Simulation summary

We ran vdW-DF-C09 on Cu4Ru2NiAl9 [P4mm] and found that its density of states within about 0.4 eV of the Fermi energy is 0.283 states/eV per atom. We ran r2SCANh on MnAlBSnO6 [R3] and found that its calculated energy band gap is 2.3 eV. We ran PET-OMat-S (machine-learned potential) on GaAl5P5N [P3m1] and found that its ΔHf is -0.5 eV per atom. We ran PET-OMat-S (machine-learned potential) on NiPdHg2 [P4/mmm] and found that its bulk modulus B is 116 GPa. We ran GW (G₀W₀@r2SCAN) on Mg2Cd4Se2S3Te [Cm] (+3.6% [100]/[010] shear strain) and found that its calculated min. direct gap is 2.181 eV. When Zr2N2O [I4/mmm] (biaxially strained by +2% in the (100) plane) is calculated with PBEsol, the V/N is 18 Å3/atom. We ran GLLB-SC on B7As3Sb4 [R3] (biaxially strained by -3.6% in the (0001) plane) and found that its directionally averaged hole effective mass (harmonic mean) is 0.246 m0. We ran PBEsol on FeAg3 [Pm-3m] (remark: not the ground state) and found that its frequency of the lowest Γ-point optical mode (negative values denote imaginary frequencies) is 108.7 1/cm. When α-nitrogen (N) (+0.75% [001]/[110] shear strain) is calculated with r2SCAN+D3(BJ), the calculated energy band gap is 7.8 eV. As measured, N2 (Pa-3) has an optical gap of 8.5 eV (film, 6 K, VUV absorption). When Ge5S4Se [I4/m] is calculated with WC (remark: doubtful: it includes the strain energy of another functional's geometry), the ΔHf is -0.3 eV per atom. We ran r²SCAN on Na3TeF [Pm-3m] (biaxially strained by +1% in the (001) plane) and found that its effective mass of electrons is 0.26 m0. When Ru4PtGa5 [P4/mmm] is calculated with SG4, the V/N is 14 Å3/atom. We ran SevenNet-l3i5 (machine-learned potential) on Ag12AuIn3 [P4/mmm] and found that its C44 is 10.43 GPa, its isotropic Poisson ratio (VRH) is 0.438, its longitudinal sound speed in the polycrystalline material is 3.103 km s⁻¹, its S-wave velocity of the polycrystalline material is 1.030 km s⁻¹ and its Debye temperature from elastic constants is 131.1 K. We ran r²SCAN on YCoZn4 [F-43m] (7.5 GPa) and found that its effective mass of electrons is 0.72 m0. We ran WC on CaHF [P-43m] and found that its median optical transition energy is 8.330 eV. When ZrTaNb6 [Amm2] is calculated with PBEsol, the bulk modulus B is 168 GPa. When Rb4BeAsP [R3m] is calculated with HSE06, the effective mass of electrons is 0.29 m0. When CaPt6B2 [P6/mmm] (3 GPa) is calculated with PET-OMAD-S (machine-learned potential), the V/N is 16 Å3/atom. When PbZrO3 [Amm2] (+4.5% [100]/[010] shear strain) is calculated with mBJ, the directionally averaged hole effective mass (harmonic mean) is 0.704 m0. We ran r2SCAN+D3(BJ) on C4H8N10O8 [P-1] (+3% (001) biaxial strain, out-of-plane dimension fixed) (remark: doubtful) and found that its effective mass of electrons is 6.45 m0. When C4SO7 [R3] is calculated with r²SCAN (remark: doubtful: it includes the strain energy of another functional's geometry), the ΔHf is -0.4 eV per atom. We ran HSE06+D3 on C10Br8 [P2_1/c] and found that its calculated energy band gap is 2.8 eV. When CdPo [F-43m] is calculated with PBEsol, the V/N is 37 Å3/atom. In the lab, it shows a volume of 37.01 Å³/atom (diffraction). When LiTaO3 [R-3c] is calculated with HSE06, the V/N is 11 Å3/atom. Experiment gives LiTaO3 (R3c) a volume of 10.56 Å³/atom (diffraction).